Formula  Symmetry  Case  Method  Remark  Result  observed
WCoGe  No. 189  -  MACE-MPA-0 (machine-learned potential)  -  lowest optical phonon at the zone centre (negative if imaginary) 29.97 cm⁻¹  -
SrSnTeO6  P312  -  MACE-MPA-0+D3(BJ) (machine-learned potential)  without LO-TO splitting  highest zone-center phonon frequency 652 cm-1  -
Zr2Pd2Au  Cmcm  (001) surface, 4.9 Å film  DFT-HSE06  -  work function 3.85 eV  -
CsCd4P3  No. 123  neutral vacancy on the P sublattice (VP) (4-fold site), relative to the pure elements, supercell of 32 atoms  DFT-PBEsol  doubtful  formation energy 1.29 eV  -
Ti2Ta2Ru3Cu  No. 160  -  DFT-HSE06  -  density of states within about 0.4 eV of the Fermi level 0.358 states/eV per atom  -
Ta2NbMo13  No. 123  -  r²SCAN+D3(BJ)-ATM  -  energy of mixing from Nb3Mo13 and Ta3Mo13 in the Pm-3m structure -0.069 meV/atom  -
trirutile-type nickel tantalate  -  -  WC  -  largest spin moment on one atom 1.566 μB  ordered moment 1.6 μB (for Ni, 1.5 K, neutron powder diffraction)
VGaO2  -  slab model of the (11-20) surface, about 8 Å thick, orientation given in the ordered crystal's axes, with indium in place of the outermost gallium  DFT-r2SCAN  doubtful  calculated band gap 0.00 eV  -
SrNi4O8  No. 166  Al replacing O (AlO) (site 2 of 2), site fraction 1/16  DFT-r2SCAN  -  net spin moment of the cell 9 μB; largest spin moment on one atom 1.674 μB  -
TaVMo6  P4/mmm  Hf substituting for Ta, 1 in 4  DFT-PBEsol  -  density of states within about 0.4 eV of the Fermi level 0.557 states/eV per atom  -
RuCoGaGe  No. 216  Sn replacing Ga (SnGa), site fraction 1/8  DFT-r2SCAN  -  lattice constant a 5.920 Å; mean distance from the doped site to its 8 nearest neighbours 2.612 Å; change in volume per atom 1.941 %  -
RbMgSbBr6  P312  (11-20) surface, 3.5 Å film  PET-OMat-S (machine-learned potential)  doubtful: the cell's symmetry or starting geometry may have kept it from a lower structure  surface energy 0.12 J/m2  -
ScNiGe  No. 62  (0 1 0) facet, 4.0 Å slab  DFT-HSE06  doubtful: this k-mesh is coarse for a metal  electron affinity 3.88 eV  -
Mn3Ge  No. 194  (0001) facet, 4.1 Å slab  DFT-r2SCAN  doubtful: it includes the strain energy of another functional's geometry  surface energy 1.84 J/m2  -
CsLiMnTe2  No. 119  neutral vacancy on the Mn sublattice (VMn), 45 atoms per supercell  DFT-PBEsol  not the ground state  net spin moment of the cell 38 μB; largest spin moment on one atom 4.267 μB  -
GdTl9Te6  No. 87  Zn replacing Tl (ZnTl) (9-fold site), site fraction 1/18  DFT-r2SCAN  doubtful  net spin moment of the cell 14.75 μB; largest spin moment on one atom 7.067 μB  -